ordered Sn₀.₂₅Si₀.₇₅O₂ in C2, monoclinic
functional: LDA
calculated band gap: 3.12 eV

Li₃InCo₂O₆ (lithium indium cobalt oxide) in C2/m, monoclinic
functional: PBEsol
energy of formation: -1.60 eV/atom

NbMoS₄ (niobium molybdenum sulfide) in P6̄m2, hexagonal, nitrogen atom occupying a sulfur lattice site (N_S) (next to 3 Nb), 25% N-doped, under +3% (0001) epitaxial strain
functional: PBE
density of states within about 0.4 eV of the Fermi level: 0.141 states/eV per atom

ordered Cd₀.₅Zn₀.₅Se in P3m1, trigonal, (112̄0) surface, 6.2 Å thick layer
functional: r2SCAN
mean distance to the nearest neighbour: 2.458 Å
distance between the film's outermost nuclei: 4.633 Å
shortest distance between two atoms: 2.375 Å

BiSbTe₃, ultrathin sheet
functional: PBE
electron affinity: 4.33 eV

hexagonal CdTe, (101̄0) surface, 7.9 Å thick layer
functional: PBEsol
mean distance to the nearest neighbour: 2.750 Å
distance between the film's outermost nuclei: 5.887 Å
shortest distance between two atoms: 2.708 Å

Hf₄S₃Se₂Te₃, ultrathin sheet
functional: PBE
mean distance to the nearest neighbour: 2.648 Å
height between the outermost atoms: 3.940 Å
lattice constant a: 3.770 Å
lattice constant b: 13.11 Å
mean distance from Se to its 3 nearest neighbours: 2.688 Å
mean distance from Te to its 3 nearest neighbours: 2.901 Å

Zr₃MoC₄ (zirconium molybdenum carbide) in R3̄m, rhombohedral
functional: TPSS
density of states within about 0.4 eV of the Fermi level: 0.269 states/eV per atom

ordered ZnSe₀.₈Te₀.₂ in I4̄m2, tetragonal
functional: Stillinger-Weber (force field)
volume: 24.0 Å³/atom

chalcopyrite CdSnP2 in I-42d
functional: HSE06@PBE
calculated smallest direct gap: 1.050 eV
experimental value: band gap = 1.17 eV (chalcopyrite)

CsCl-type CoFe
functional: LDA
net moment: 2.20 μB/atom
experimental value: net moment = 2.42 μB/atom (at room temperature, by vibrating sample magnetometry, on an annealed powder)

intermetallic CoAu₃Cu₂Sn₆ in P3̄m1, trigonal
functional: PET-OMat-S (machine-learned potential)
remark: without LO-TO splitting
top optical phonon: 245 cm-1